DFT results

Within GGA-PBEsol, hexagonal TaCrAlC (space group P6_3mc, no. 186) is found to have a volume of 13 Å³ per atom.
tetragonal Mg2Y3In (space group P4/mmm, no. 123) was studied in PET-OMAD-S (machine-learned potential), where its volume equals 26 Å³ per atom.
Within PET-OMat-S (machine-learned potential), Pt4NiCu4 (space group I4/mmm) is found to have a volume of 14 Å³ per atom.
orthorhombic LaIrIn2 (space group Cmcm, no. 63) was studied in r²SCAN+SOC, where its volume equals 23 Å³ per atom.
Experimentally, PbS (Fm-3m) has a volume of 26.15 Å³/atom (diffraction). hexagonal PbS (lead monosulfide) (space group P6_3/mmc, no. 194) was studied in LDA, where its volume equals 26 Å³ per atom.
Within GGA-PBEsol, rhombohedral NaTaN2 (space group R-3m, no. 166) is found to have a volume of 12 Å³ per atom.
orthorhombic Sr2Ni4Mg5Zn (space group Cmmm, no. 65) was studied in r²SCAN, where its volume equals 20 Å³ per atom.
Within SevenNet-0 (machine-learned potential), BaSn5Te6 (space group C2/m) is found to have a volume of 35 Å³ per atom.
hexagonal BaGa4O7 (space group P6_3/m, no. 176) was studied in GGA-PBEsol, where its volume equals 13 Å³ per atom.
Within GGA-PBEsol, tetragonal WFePt2 (space group I4/mmm, no. 139) is found to have a volume of 14 Å³ per atom.
Ir3Co4Pt (space group P4mm) was studied in r²SCAN, where its volume equals 13 Å³ per atom.
Within OFR2, Sc6O3N2 (space group C2/m) is found to have a volume of 12 Å³ per atom.
When AgAl (R-3m) is measured, the volume is 17.18 Å³/atom (diffraction). Within GGA-PBEsol, tetragonal AgAl (space group P4/mmm, no. 123) is found to have a volume of 16 Å³ per atom.
Zn2Sn2PSb3 (space group C2) was studied in GGA-PBEsol, where its volume equals 29 Å³ per atom.
Within r²SCAN, monoclinic Ti3Co2Ni (space group C2/c, no. 15) is found to have a volume of 13 Å³ per atom.
Within r²SCAN, Pt2CuAgBi4 (space group P2/m) is found to have a volume of 23 Å³ per atom.
Within EAM (force field), tetragonal AgCu9 (space group P4/mmm, no. 123) is found to have a volume of 12 Å³ per atom.
Within GGA-PBEsol, orthorhombic LaFeSi2 (space group Cmcm, no. 63) is found to have a volume of 18 Å³ per atom.
Within r²SCAN, Ga2AlB2P5 (space group Cm) is found to have a volume of 17 Å³ per atom.
Within SevenNet-0 (machine-learned potential), cubic Fe3CoSn4 (space group Im-3m, no. 229) (remark: not the ground state) is found to have a volume of 15 Å³ per atom.
Within r²SCAN, hexagonal Nb2RhAl3 (space group P6_3/mmc, no. 194) is found to have a volume of 15 Å³ per atom.
Within PET-MAD-S 1.6 (machine-learned potential), tetragonal Sc4ZrZn (space group P4/mmm, no. 123) is found to have a volume of 23 Å³ per atom.
Within GGA-PBEsol, monoclinic Cu4SiGeSe6 (space group Cm, no. 8) is found to have a volume of 21 Å³ per atom.
Within PET-OMat-S (machine-learned potential), AgCu2In4 (space group Fmm2) (remark: doubtful: it relaxed to a cell whose proportions differ from the given one's by over 8%) is found to have a volume of 21 Å³ per atom.
orthorhombic Ti2Rh (space group Cmcm, no. 63) was studied in GGA-PBEsol, where its volume equals 15 Å³ per atom.
Within PET-OMat-S (machine-learned potential), tetragonal ZrTiPd (space group P4/mmm, no. 123) is found to have a volume of 18 Å³ per atom.
Within PET-OMat-S (machine-learned potential), orthorhombic Ti3VO8 (space group Immm, no. 71) is found to have a volume of 11 Å³ per atom.
Within r²SCAN, ScAgGe (space group P-62m) is found to have a volume of 18 Å³ per atom.
MgSb2F8 (space group C2/m) was studied in PET-MAD-S 1.6+D3(BJ) (machine-learned potential), where its volume equals 14 Å³ per atom.
When NbPt2 (Immm) is measured, the volume is 15.60 Å³/atom (diffraction). Within GGA-PBEsol, orthorhombic NbPt2 (space group Immm, no. 71) is found to have a volume of 16 Å³ per atom.
Within SevenNet-l3i5 (machine-learned potential), cubic Fe9Se7S (space group F-43m, no. 216) is found to have a volume of 16 Å³ per atom.
hexagonal Sc8S (space group P-62m, no. 189) was studied in GGA-PBEsol, where its volume equals 22 Å³ per atom.